Calculated properties

orthorhombic ordered TiSi0.5Ge0.5 [Immm] | DFT (PBE) | calculated band gap: 0.00 eV
cubic ordered Ba0.5Sr0.5TiO3 [Fm-3m] | GW (G0W0@PBE) | calculated band gap: 3.27 eV; vs observed: Ba0.5Sr0.5TiO3 (alloy, Pm-3m): optical gap 3.2 eV (film, spin-coated at 8000 rpm on Si(100), annealed 850 C, reflectance Tauc plot)
trigonal Cd4Hg2STe5 [P3m1], -1% [0001] uniaxial strain | LAK (remark: doubtful: so small a gap may close between the k-points) | calculated band gap: 0.07 eV
rhombohedral MgBeZn2S4 [R3m], -2.4% [1-100] uniaxial strain | DFT (PBE) | calculated band gap: 2.70 eV
rock-salt PbTe [Fm-3m] | HSE06 hybrid DFT | calculated band gap: 1.24 eV; vs observed: band gap 0.29 eV (NaCl type, at L)
hexagonal ordered W0.5Mo0.5N [P-6m2], (0001) in-plane biaxial strain of -1.2% | DFT (PBEsol) | calculated band gap: 0.00 eV
orthorhombic InBN2 [Pmma] | HSE06@PBE | calculated band gap: 1.40 eV
B1 AgCl, 2 GPa | r2SCAN meta-GGA | calculated band gap: 1.42 eV; vs observed: AgCl (Fm-3m) at ambient pressure: band gap 3.0 eV
monoclinic ordered W0.75Mo0.25S1.25Se0.75 [Pm], 8 GPa | DFT-LDA | calculated band gap: 0.48 eV
Ag2Na2Cl3Br [Pmm2], +2.4% biaxial strain in the (001) plane | PBE0@PBE | calculated band gap: 4.36 eV
monoclinic ordered In0.25Ga0.5Al0.25P [Pm] | HSE06@PBE | calculated band gap: 1.85 eV
trigonal Ga2O3 [P-3m1] | GW (G0W0@PBE) | calculated band gap: 3.91 eV; vs observed: Ga2O3 (β, C2/m): band gap 4.8 eV (298 K)
PbCdI4 [P3m1], +3.6% biaxial strain in the (0001) plane | HSEsol (remark: doubtful: the step to a band edge, which was taken from another method's bands, may not hold here) | calculated band gap: 2.81 eV
clinopyroxene MgGeO3, 6 GPa | TPSS | calculated band gap: 2.59 eV; vs observed: MgGeO3 (Pbca) at ambient pressure: optical gap 5.68 eV (polycrystal, 295 K, diffuse reflectance)
orthorhombic Hf3Ru2CoAs3 [Amm2], +1.5% (001) biaxial strain, out-of-plane dimension fixed | DFT (PBE) | calculated band gap: 0.00 eV
monoclinic ordered Ta3.5Nb0.5CN [Pm], -3.6% (010) biaxial strain, out-of-plane dimension fixed | r2SCAN meta-GGA | calculated band gap: 0.00 eV